Crystal & Symmetry & Case & Functional & Remark & Theoretical lowest direct bandgap [eV] & experiment \\
\hline
La$_2$MoO$_6$ & R$\bar{3}$ & - & HSE06 & - & 3.719 & La2MoO6 (I-42m): band gap 3.65 eV (powder, absorption edge from reflection spectrum) \\
Ge5SiN8 & I-4 & -2.4% biaxial strain in the (001) plane & PBE0@PBE & - & 4.762 & - \\
ordered GaP$_{0.4}$As$_{0.2}$Sb$_{0.4}$ & Cm & uniaxial [001] strain of -4.5% & PBEsol & doubtful: the gap is so narrow that the bands may be crossed or inverted & 0.292 & - \\
1T-PtS2 & P-3m1 & -3.6% biaxial strain in the (0001) plane & rev-vdW-DF2 & - & 0.901 & - \\